Simulation summary

Calculations on FeRhPdMn [I-4m2] with PET-OMat-S (machine-learned potential) (remark: doubtful: it relaxed to a cell whose proportions differ from the given one's by over 8%) yield a lowest zone-center optical phonon frequency (negative if imaginary) of 113.6 cm⁻¹.
Calculations on monoclinic Mg₂Pb₅S₅Se₂ [Cm] with SevenNet-l3i5 (machine-learned potential) yield a volume per atom of 25 Å^3/atom.
Calculations on Hg5S3Se2 [Cm] (+2.4% uniaxial strain along [010]) with r2SCAN yield a lattice constant a of 14.15 Å, a b lattice parameter of 4.374 Å, a length of lattice vector c of 10.41 Å, a D_calc of 7.547 g cm⁻³, a mean NN distance of 2.593 Å and a shortest Hg nearest-neighbour distance of 2.567 Å.
Calculations on Mn3WO8 [P2] with r2SCAN (remark: not the ground state) yield a magnetic moment per atom of 0.9 Bohr magnetons per atom.
Calculations on monoclinic Ag₅CuSn₂ [Pm] (uniaxial [001] strain of -1%) with PET-OMat-S (machine-learned potential) (remark: doubtful: this method may have relaxed the cell to another structure than the given one) yield an E_strained − E_unstrained of -0.154 meV atom⁻¹ and a σ (uniaxial, tension positive) of -0.044 GPa.
With GFN1-xTB (tight binding), we obtain for rock-salt gallium(III) nitride ((110) plane strained biaxially by -0.75%) a volume per atom of 11 Å^3/atom. When unstrained GaN (P63mc) is measured, the volume is 11.52 Å³/atom (diffraction).
Calculations on rhombohedral As₆Ga₇P [R3m] (fixed Al₇PAs₆ cell) with r²SCAN+rVV10 yield an electron effective mass of 0.06 m_e.
Calculations on orthorhombic CoCuFeNi [Pmm2] ((001) plane strained biaxially by -1.5%) with CHGNet 0.3.0 (machine-learned potential) yield a volume per atom of 11 Å^3/atom.
Calculations on rhombohedral Cu₅Ge [R32] (uniaxial [112̄0] strain of -0.75%) with r2SCAN yield a density of states within about 0.2 eV of the Fermi energy of 0.270 states/eV per atom, an E_strained − E_unstrained of 0.239 meV atom⁻¹ and a σ (uniaxial, tension positive) of -0.874 GPa.
With MACE-MPA-0 (machine-learned potential), we obtain for tetragonal ordered PbZr₀.₅Ti₀.₅O₃ [P4mm] a ΔH_f of -2.5 eV per atom.
With HISS, we obtain for monoclinic O₃Sr₂V [C2/m] a computed band-gap energy of 3.6 eV.
Calculations on orthorhombic InNi₂ [Cmcm] (uniaxial [100] strain of -1.5%) with PET-MAD-S 1.6 (machine-learned potential) yield an E_strained − E_unstrained of 0.474 meV atom⁻¹ and a σ (uniaxial, tension positive) of -0.663 GPa.
With HSE06, we obtain for HfTi2VO8 [C222] (+1.6% biaxial strain in the (100) plane, other dimensions held) a computed band-gap energy of 2.5 eV.
With HSE06, we obtain for orthorhombic N₆Sb₄Se [Pnnm] a computed band-gap energy of 1.2 eV.
Calculations on hexagonal dihafnium sulfide [P6₃/mmc] (uniaxial [11̄00] strain of -1.6%) with PBEsol (remark: doubtful) yield a density of states within about 0.2 eV of the Fermi energy of 0.474 states/eV per atom.
With HSE06, we obtain for La2YCu3O6 [C2/m] a computed smallest valence-to-conduction band gap at the same k-point of 3.955 eV.
Calculations on monoclinic Ge₅Si [P2₁/m] with MACE-MPA-0 (machine-learned potential) (remark: without LO-TO splitting) yield an ω_max(Γ) of 345 cm⁻¹.
With HSE06, we obtain for cubic zirconium dioxide a computed band-gap energy of 5.0 eV. Measurements on it find a band gap of 5.8 eV (cubic fluorite, indirect).
Calculations on orthorhombic CoNi₃Pt₂ [Pmmm] (at p = 4 GPa) with PBEsol+DMFT yield a largest screened d-shell local moment in the paramagnetic phase of 1.371 Bohr magnetons, a maximum instantaneous local moment of a d shell of 1.811 Bohr magnetons and a ratio of the quasiparticle effective mass to the band mass of 2.469.
Calculations on rhombohedral Al₃As₅Ga₄P₂ [R3m] with PBEsol yield a m_h* (harmonic average over directions) of 0.181 m_e.
Calculations on tetragonal ordered Mg₀.₅Cd₀.₅TlF₃ [P4/mmm] with GLLB-SC yield a m_h* (harmonic average over directions) of 2.141 m_e.
With LDA, we obtain for rhombohedral NiS₆Ti₃ [R3̄] ((0001) plane strained biaxially by +1.6%) a density of states within about 0.2 eV of the Fermi energy of 0.384 states/eV per atom.
With EAM (force field), we obtain for monoclinic Co₃TaW [Cc] (remark: doubtful: it relaxed to a cell whose proportions differ from the given one's by over 8%) a volume per atom of 13 Å^3/atom.
Calculations on trigonal Cd₂Hg₄S₃Se₃ [P3m1] ((0001) plane strained biaxially by +3.6%) with Stillinger-Weber (force field) yield a volume per atom of 28 Å^3/atom.